Crystal & Symmetry & Case & expt. & Functional & Remark & Result \\
\hline
ordered K₀.₅Li₀.₅NbO₃ & R3m & - & - & r²SCAN & - & harmonic mean of the directional hole effective masses 1.597 m_e \\
Fe₃PbSb₂ & P6̄m2 & - & - & AM05 & - & electronic density of states near the Fermi level (within about 0.2 eV) 0.888 states/eV per atom; electron spin polarization in an energy window around EF -45.18 %; highest spin moment of any atom 2.521 Bohr magnetons \\
AlAuPd₂ & P4/mmm & - & - & SG4 & - & formation energy per atom -0.62 eV per atom \\
ordered Hg₀.₂Zn₀.₈S₀.₄Se₀.₆ & R3m & - & - & LDA & - & computed minimum direct band gap 0.565 eV \\
ordered MgCdSnSe₂.₅S₀.₅ & Cm & - & - & PBEsol & - & bulk modulus K 65 GPa \\
ordered Sr₀.₅Ca₀.₅SnO₃ & Amm2 & - & - & r²SCAN & - & formation energy per atom -2.44 eV per atom \\
VMoN & P4/nmm & - & - & PET-MAD-S 1.6 (machine-learned potential) & - & formation energy per atom -0.75 eV per atom \\
ordered RbNaS₀.₅Te₀.₅ & P4mm & using the Cs₂Na₂STe cell parameters & - & DD-RSH-CAM & - & computed bandgap energy 3.30 eV \\
AlAsS₃Sc₃ & Immm & - & - & optB86b-vdW & doubtful: it includes the strain energy of another functional's geometry & formation energy per atom -1.57 eV per atom \\
AsIrTi & F4̄3m & using the TiCoAs cell parameters & - & B1WC & - & computed minimum direct band gap 2.970 eV \\
NiCu2 & P-3m1 & +2.25% uniaxial strain along [11-20], other dimensions held & - & CHGNet 0.3.0 (machine-learned potential) & without LO-TO splitting & ω_max(Γ) 196 cm⁻¹ \\
F₂Hg₃Te₂ & I2₁3 & - & - & vdW-DF-cx & - & formation energy per atom -0.76 eV per atom \\
Cd₃SSe₂ & P31m & - & - & PBEsol & - & formation energy per atom -0.59 eV per atom \\
Ca2N2S & C2/c & +1.6% uniaxial strain along [010] & - & r²SCAN & - & V/N 17.6 A^3/atom \\
ordered Cd₀.₄Hg₀.₆S₀.₂Te₀.₈ & Cm & -1.6% [010] uniaxial strain & - & Stillinger-Weber (force field) & - & V/N 31.6 A^3/atom \\
CaMgTe2 & R-3m & - & - & PET-OMAD-S (machine-learned potential) & without LO-TO splitting & ω_max(Γ) 250 cm⁻¹ \\
LiNZn & F4̄3m & - & volume = 9.67 Å³/atom (diffraction) & TPSS & - & V/N 9.8 A^3/atom \\
AgAlMg₂Se₄ & I4̄2m & +2.4% (001) biaxial strain & - & r²SCAN & - & cell length a 6.139 Å; unit-cell edge length c 10.93 Å; density 4.027 g/cm3; ⟨dNN⟩ 2.484 Å; minimum first-shell coordination distance d_min of Al 2.400 Å; distance from aluminum to the furthest atom in its first coordination sphere 2.400 Å \\
AlV₅ & Cmmm & - & - & WC & - & electronic density of states near the Fermi level (within about 0.2 eV) 1.007 states/eV per atom \\
Cu2ZnSiSSe3 & Cm & -0.8% biaxial strain in the (001) plane & - & PET-OMat-S+D3(BJ) (machine-learned potential) & without LO-TO splitting & ω_max(Γ) 459 cm⁻¹ \\
La₂Te₃ & R3̄c & - & - & PET-MAD-S 1.6 (machine-learned potential) & without LO-TO splitting & ω_max(Γ) 143 cm⁻¹ \\
Al₂S₄Sr & I422 & - & - & TASK & - & harmonic mean of the directional hole effective masses 1.456 m_e \\
AsCoO₄ & C2/m & -2.4% (100) biaxial strain & - & HISS & - & computed minimum direct band gap 5.899 eV \\
CuGaRhTi & F4̄3m & -2.4% (111) biaxial strain & - & LDA & - & electronic density of states near the Fermi level (within about 0.2 eV) 0.793 states/eV per atom; average band velocity magnitude at EF 2.795 10⁵ m/s \\
Sr2CdTeO6 & Fm-3m & - & - & MACE-MPA-0 (machine-learned potential) & - & aggregate compressional wave velocity VP 5.199 km/s; polycrystalline shear wave velocity 2.527 km/s; Debye characteristic temperature from elastic data 346.6 K \\
Ag3Ga & Pm-3m & -1.6% biaxial strain in the (111) plane & - & WC+SOC & - & electronic density of states near the Fermi level (within about 0.2 eV) 0.316 states/eV per atom; average band velocity magnitude at EF 11.15 10⁵ m/s \\
PbSeSnTe & Amm2 & +2% (010) biaxial strain & - & HSE06 & - & computed minimum direct band gap 0.882 eV \\
B2 WMo & Pm-3m & - & - & LDA (VWN) & - & computed bandgap energy 0.00 eV \\
3C-AlN & - & +1.5% [111] uniaxial strain & unstrained AlN (P63mc): volume = 10.43 Å³/atom (diffraction) & r²SCAN & - & V/N 10.5 A^3/atom \\
ordered In₀.₂₅Al₀.₇₅P₀.₇₅As₀.₂₅ & Amm2 & 0.5 GPa & - & PBEsol & - & V/N 22.1 A^3/atom \\
In7Sb2 & P-31m & - & - & PBEsol & without LO-TO splitting & ω_max(Γ) 99 cm⁻¹ \\
Hf2IrPd & I4/mmm & - & - & HSE06 & without LO-TO splitting & ω_max(Γ) 146 cm⁻¹ \\